Calculated properties

Crystal	Symmetry	System	Method	Remark	Volume [Å³/atom]	experiment
chalcopyrite-type ZnSnSb<sub>2</sub>	-	uniaxially strained by +3% along [100]	BEEF-vdW	-	33.9	-
Sc2MnZn	Cmmm	spins parallel	WC	-	16.9	-
ZrNi<sub>5</sub>	C2/m	-	GAM	-	12.6	-
Au<sub>6</sub>PbBi	Pmm2	-	PBEsol	-	20.4	-
Ag<sub>2</sub>Zn<sub>2</sub>AlGaSe<sub>6</sub>	P1	uniaxially strained by -1.5% along [010]	HSE06	-	24.3	-
LaFeC<sub>2</sub>	Cc	-	LDA	doubtful	12.8	-
SrCaIr<sub>2</sub>Al<sub>6</sub>	Amm2	-	r²SCAN+rVV10	-	19.9	-
LaLuP<sub>2</sub>	R-3m	-	rMS-RPBEl	-	24.3	-
1T-NbSe2	P-3m1	-1.2% uniaxial strain along [11-20]	GFN1-xTB (tight binding)	-	17.2	unstrained NbSe2 (P-6m2): volume 22.24 Å³/atom (diffraction)
Ni<sub>2</sub>Ge	P-62m	biaxial ε<sub>∥</sub> = -1%, (0001) plane	PBEsol	-	11.6	-
NbSi<sub>2</sub>C<sub>3</sub>	P3m1	P = 6 GPa	r²SCAN	-	11.3	-
Sc<sub>6</sub>Ru<sub>3</sub>Au<sub>2</sub>	Immm	-	r²SCAN	-	18.5	-
Mn<sub>2</sub>Fe<sub>2</sub>Co<sub>3</sub>	Cm	-	PBEsol	-	10.7	-
FeNi<sub>2</sub>Au	R-3m	biaxial ε<sub>∥</sub> = +0.75%, (0001) plane	CHGNet 0.3.0 (machine-learned potential)	-	13.4	-
C<sub>12</sub>Cl<sub>8</sub>N<sub>4</sub>S<sub>2</sub>	C2/m	P = 2 GPa	PET-OMAD-S+D3(BJ) (machine-learned potential)	-	14.4	-
Pb<sub>2</sub>STe	Cmmm	-	HSE06	-	30.4	-